First-principles data

Q: What does HSEsol give for BiRb3Se3 (space group No. 198)?
A: The calculated band gap is 2.91 eV.

Task: estimate the DFT (r2SCAN) result for AlZnPSe (space group No. 31).
Answer: calculated band gap 2.66 eV

Task: estimate the hybrid DFT (HSE06) result for InK3Br3Cl (space group No. 221).
Answer: calculated band gap 2.53 eV

Task: estimate the DFT (r2SCAN) result for antiperovskite Mg3SbN.
Answer: calculated band gap 1.23 eV
As measured, Mg3SbN (Pm-3m) has a smallest direct gap of 1.3 eV (film, 295 K, optical absorption onset).

Q: What does r2SCANh give for CuAg3S2 (space group No. 12)?
A: The calculated band gap is 1.87 eV.
Experimentally, CuAg3S2 (room-temperature tetragonal, I41/amd) has a band gap of 1.05 eV (powder, 300 K, diffuse reflectance).

Task: estimate the hybrid DFT (HSE06) result for TaLu2RbO6 (space group No. 11).
Answer: calculated band gap 4.63 eV

Q: What does r2SCAN+rVV10 give for PtTiAs (space group No. 189)?
A: The calculated band gap is 0.00 eV.

Task: estimate the DFT-PBE result for α-Ti (space group No. 194).
Answer: calculated band gap 0.00 eV
Experiment gives it a band gap of 0 eV (a metal, no gap).